Calculated properties

| Crystal | Symmetry | Case | lab value | Method | Remark | Result |
|---|---|---|---|---|---|---|
| ZnSe (zinc selenide) | - | - | bulk modulus = 61.8 GPa | DFT (PBEsol) | - | incompressibility 66 GPa |
| HfCrSb2 | P-3m1 | - | - | SevenNet-l3i5 (machine-learned potential) | not the ground state | G_VRH 30.85 GPa; Hill-averaged Young's modulus 79.61 GPa; single-crystal elastic constant C11 93.29 GPa; single-crystal elastic constant C12 54.68 GPa; single-crystal elastic constant C13 49.81 GPa; single-crystal elastic constant C33 78.15 GPa |
| TiRu3Al6 | Amm2 | (010) biaxial strain, ε = -1% | - | DFT (PBEsol) | - | DOS within ~0.2 eV of E_F 0.431 states/eV per atom; strain energy 2.921 meV per atom; average in-plane stress (σ_xx + σ_yy)/2 (tensile > 0) -3.394 GPa |
| Li3AgCl3Br | I4mm | -2% uniaxial strain along [110] | - | PBE+D3 | - | strain energy 1.042 meV per atom; uniaxial normal stress (compression negative) -0.863 GPa |
| chalcopyrite InGaP2 | I-42d | - | - | DFT (PBEsol) | - | lattice parameter a 5.667 angstrom; cell length c 11.24 angstrom; ρ 4.535 g/cm³; average distance from each atom to its closest neighbor 2.407 angstrom; shortest Ga–neighbor distance in the first coordination shell 2.363 angstrom; longest Ga bond length in the first coordination shell 2.363 angstrom |
| IrMoO5 | Amm2 | - | - | r2SCAN meta-GGA | - | longest Ir bond length in the first coordination shell 2.055 angstrom |
| Ge3Si13 | Cm | +2% uniaxial strain along [100] | - | rev-vdW-DF2 | - | computed bandgap 0.42 eV |
| La2AlLuO6 | Pm | (001) plane strained biaxially by +1.6%, remaining dimensions unchanged | - | DFT (PBE) | - | average in-plane stress (σ_xx + σ_yy)/2 (tensile > 0) 3.897 GPa |
| Rb2PbSnIBr5 | Pmmm | - | - | vdW-DF-C09 | - | hole effective mass (harmonic mean over directions) 0.077 mₑ |
| Ba2Sc2CoO6 | Fmmm | - | - | PBE+U | - | volume per atom 16.1 A^3/atom |
| rock-salt rubidium chloride | - | - | band gap = 8.5 eV (rock salt, mostly low-temperature values) | r²SCAN+D3(BJ) | - | computed bandgap 5.66 eV |
| GaAlP2 | P-4m2 | -2.4% biaxial strain in the (100) plane | - | r²SCAN+D3(BJ) | - | conduction-band effective mass 0.37 mₑ |
| Cu2HgSiS4 | I-4 | - | - | PET-MAD-S 1.6 (machine-learned potential) | without LO-TO splitting | highest-frequency Γ mode without LO–TO splitting 458 cm⁻¹ |
| BiSbTe3 | - | two-dimensional (2D) nanosheet, +3% equibiaxial in-plane strain | - | HSE06 hybrid DFT | doubtful | electron affinity (EA) 4.75 eV |
| W2MoS6 | - | sheet, -1% biaxial strain in its plane | - | DFT (PBEsol) | - | average distance from each atom to its closest neighbor 2.389 angstrom; thickness between the outermost atoms 3.158 angstrom; shortest S–neighbor distance in the first coordination shell 2.385 angstrom; longest S bond length in the first coordination shell 2.395 angstrom |
| Li2CoRhO4 | C2/m | -0.5% biaxial strain in the (100) plane | - | DFT (PBE) | - | volume per atom 8.9 A^3/atom |
| LaNbO4 (lanthanum niobate) | P2/c | using the YNbO4 cell parameters | unstrained LaNbO4 (C2/c): bulk modulus = 111 GPa | r2SCAN meta-GGA | - | incompressibility 228 GPa |
| BaPd2P2 | P4/mmm | - | - | PET-OMat-S (machine-learned potential) | - | volume per atom 21.3 A^3/atom |
| AlN | F-43m | - | band gap = 5.34 eV (zincblende) | optB86b-vdW | - | computed bandgap 3.34 eV |
| Na12Hg2CuAgO8 | Amm2 | - | - | MACE-MPA-0 (machine-learned potential) | - | volume per atom 18.8 A^3/atom |
| In3Ga2PAs4 | R3m | - | - | PET-OMat-S (machine-learned potential) | - | volume per atom 26.7 A^3/atom |
| PtPdSi2 | P2_1/m | (001) biaxial strain, ε = -3% | - | DFT (PBEsol) | - | DOS within ~0.2 eV of E_F 0.260 states/eV per atom; strain energy 23.25 meV per atom; average in-plane stress (σ_xx + σ_yy)/2 (tensile > 0) -8.692 GPa |
| rutile GeO2 | P42/mnm | - | - | r2SCAN meta-GGA | - | conduction-band effective mass 0.26 mₑ |
| LaScSi2O7 | C2 | +0.8% biaxial strain in the (010) plane | - | DFT (PBE) | - | strain energy 1.075 meV per atom; average in-plane stress (σ_xx + σ_yy)/2 (tensile > 0) 1.832 GPa |
| Cu4In3GaO8 | P2/m | - | - | MACE-MPA-0 (machine-learned potential) | - | volume per atom 13.6 A^3/atom |
| ordered Hf0.2Ti0.8Se2 | P-3m1 | - | - | PBE+D3(BJ) | - | DOS within ~0.4 eV of E_F 0.295 states/eV per atom |
| WTiV2Si4 | Pmm2 | -2.25% biaxial strain in the (100) plane, other dimensions held | - | WC | - | DOS within ~0.2 eV of E_F 0.449 states/eV per atom |
| perovskite CaPdH3 | Pm-3m | - | - | DFT-LDA | - | volume per atom 9.7 A^3/atom |
| zinc-blende copper(I) chloride | - | ε_[110] = +1.5%, uniaxial | unstrained CuCl (F-43m): highest zone-centre phonon = 166 cm⁻¹ (4.2 K, inelastic neutron scattering) | GFN1-xTB (tight binding) | without LO-TO splitting | highest-frequency Γ mode without LO–TO splitting 219 cm⁻¹ |
| Pb3In5 | C222 | - | - | PET-MAD-S 1.6 (machine-learned potential) | without LO-TO splitting | highest-frequency Γ mode without LO–TO splitting 125 cm⁻¹ |
| TaNbP2 | P-6m2 | +2.25% biaxial strain in the (0001) plane | - | DFT-LDA | - | ⟨v_F⟩ 3.464 10⁵ m/s |
| BaPbSn2O6 | P4/mmm | external pressure of 5 GPa | - | TPSS | - | computed bandgap 1.79 eV |